According to TM, Co2FeGe (P4/mmm) (-0.8% isotropic strain within the (001) plane) has a DOS near EF (about ±0.2 eV) of 0.501 states/eV per atom, a Fermi velocity averaged over the Fermi surface of 3.647 10⁵ m/s, a spin polarization around the Fermi energy of -21.92 % and a max. atomic spin moment ms of 2.744 μB.
At the r2SCAN meta-GGA level, lead zirconate (R-3c) (+3% shear, axes [1-100] and [0001]) shows a calculated smallest direct gap of 2.950 eV.
According to mTASK, InAsS3Se (P1) (on the lattice of InPS3Se) has a direction-averaged hole mass mh (harmonic mean) of 0.947 m0.
According to HSE06 hybrid DFT, Co4PtNi (Pmm2) has a mean atomic volume of 13 A^3/atom.
According to r2SCAN meta-GGA, Zr5Te4 (I4/m) (uniaxial strain ∥ [100]: +3%) has a mean atomic volume of 26 A^3/atom. Experiment gives unstrained Zr5Te4 (I4/m) a volume of 24.74 Å³/atom (293 K, diffraction).
According to MS2, AlB2-type tantalum diboride (P6/mmm) has an optical reflectance for 589 nm light of 72.88 %, an index of refraction n for 589 nm light of 1.843, an extinction coefficient at 589 nm of 4.370, an index of refraction n for 193 nm light of 2.210 and an extinction coefficient at 193 nm of 1.972.
According to HSE06 hybrid DFT, Ga2CaAsPO7 (R3) has a mean atomic volume of 15 A^3/atom.
According to r2SCAN meta-GGA, Hg2BeSSe2 (Imm2) (remark: doubtful: the gap is so narrow that the bands may be inverted) has an electron effective mass m* of 0.05 m0.
At the r2SCAN meta-GGA level, Zr4N3 (Cmmm) shows a mean atomic volume of 14 A^3/atom.
At the r2SCAN meta-GGA level, Sc6ZnHgN2 (R32) shows a ΔEf of -1.2 eV/atom.
At the rVV10 level, C5H5NO3S (P21/c) (under an applied pressure of 1.5 GPa) shows a calculated E_gap of 2.7 eV.
At the DFT (PBEsol) level, PdCs2F6 (Fm-3m) (cell parameters taken from Fr2PdF6) shows a polycrystalline shear modulus in the Voigt-Reuss-Hill approximation of 6.31 GPa, a Hill Young's modulus EH of 16.20 GPa, an elastic modulus C11 of 21.48 GPa, an elastic modulus C12 of 7.96 GPa and an elastic modulus C44 of 6.03 GPa.